Cu3PS2Se2 (space group Pmn2_1, orthorhombic), bismuth-on-selenium substitution (Bi_Se) (site 1 of 2), site fraction 1/8 by PBEsol (remark: doubtful: the moment doesn't fit the electron count, so bands are partly filled on this k-mesh) → net spin moment of the cell 0.704 μB, largest spin moment on one atom 0.117 μB
SbSe2, neutral antimony vacancy (V_Sb) in a sheet, in the selenium-rich limit, using a cell of 48 atoms by MS0 (remark: doubtful: it includes the strain energy of another functional's geometry) → formation energy 1.35 eV
MnFe3Co2 (space group Cmmm, orthorhombic), (100) facet, 7.9 Å thick film by r²SCAN → density of states within about 0.2 eV of the Fermi level 0.636 states/eV per atom, spin polarisation near the Fermi level -58.46 %, largest spin moment on one atom 3.857 μB
NiSi2 (space group Fm-3m), Cd substituting for Si, 1 in 32 by r²SCAN+SOC (remark: doubtful) → substitution energy 0.66 eV
TlSnCl3 (space group R3c, rhombohedral), gallium-on-tin substitution (Ga_Sn), site fraction 1/6 by HSE06 → computed widest gap near the Fermi level 0.994 eV, computed gap between filled and empty levels 0.000 eV
MgV2O4 (space group P3m1, trigonal) by MS0 (remark: doubtful: the cell isn't fully relaxed) → density of states within about 0.4 eV of the Fermi level 0.422 states/eV per atom, spin polarisation near the Fermi level 99.99 %, largest spin moment on one atom 1.940 μB; vs expt.: MgV2O4 (tetragonally distorted spinel, I-4m2): ordered moment 0.47 μB (for V, neutron diffraction)
Nb8Ge (space group Fmmm, orthorhombic), (100) facet, 9.2 Å thick film by PBEsol → surface energy 2.25 J/m2
Ca2Mg4Zn, (0001) film, about 15 Å thick (on the ordered crystal's own axes), with Cd for the outermost Mg by HSE06 → density of states within about 0.2 eV of the Fermi level 0.562 states/eV per atom
HfTa2Al2 (space group P4/mbm, tetragonal) by rMS-RPBEl (remark: doubtful: it includes the strain energy of another functional's geometry) → formation energy -0.21 eV/atom
La4GaSn3 (space group Pmm2, orthorhombic), lead-on-tin substitution (Pb_Sn) (site 2 of 3), site fraction 1/12 by PBEsol → density of states within about 0.4 eV of the Fermi level 0.863 states/eV per atom
Hf2SeTe3 (space group Pm, monoclinic), two-dimensional (2D) nanosheet, 2L by rVV10 → work function 4.91 eV
PbO2, film, in (110) orientation,, roughly 9 angstroms thick by PBEsol → electron affinity 6.49 eV
La6YS8 (space group I4/mmm, tetragonal), neutral lanthanum vacancy (V_La), pure-element reservoirs, 30-atom supercell by r²SCAN (remark: doubtful) → formation energy 2.71 eV
RuTlOCl4 (space group C2/m, monoclinic) by optPBE-vdW (remark: doubtful: it includes the strain energy of another functional's geometry) → formation energy -0.95 eV/atom
AgCu3 (space group P4/nmm), (100) surface, 8.2 Å film by vdW-DF3-opt2 → density of states within about 0.2 eV of the Fermi level 0.329 states/eV per atom
Mg3PdAl3Sn2 (space group P-62m) by TPSS (remark: doubtful: it includes the strain energy of another functional's geometry) → formation energy -0.27 eV/atom
In5Sn3 (space group P4/mmm, tetragonal), lead-on-tin substitution (Pb_Sn) (site 1 of 2), 16.7% Pb substitution by MS1 → density of states within about 0.4 eV of the Fermi level 0.476 states/eV per atom
Ag2CuAl2 (space group R3m, rhombohedral), neutral silver vacancy (V_Ag) (next to 9 Ag and 3 Cu), pure-element reservoirs, 35-atom supercell by PBEsol → formation energy 1.14 eV
CuIrIn4 (space group P4/mmm) by r²SCAN → density of states within about 0.4 eV of the Fermi level 0.396 states/eV per atom
ZnSnPSb (space group Cc, monoclinic), selenium-on-phosphorus substitution (Se_P), site fraction 1/8 by HSE06 → computed widest gap near the Fermi level 0.534 eV, computed gap between filled and empty levels 0.000 eV
CsPbTlCl6 (space group P312), (11-20) surface, 7.2 Å film by r²SCAN → surface energy 0.09 J/m2
BiSbSTe2 (space group P1), neutral Sb vacancy (6-fold site), 30-atom cell by HSEsol (remark: doubtful) → net spin moment of the cell 1 μB
Zn2Si3O8 (space group C2/m), neutral Zn vacancy, 26-atom cell by r²SCAN → computed gap between filled and empty levels 0.000 eV
SrO3 (space group Aea2, orthorhombic), (100) facet, 11.7 Å thick film by HSE12 → ionization energy 5.52 eV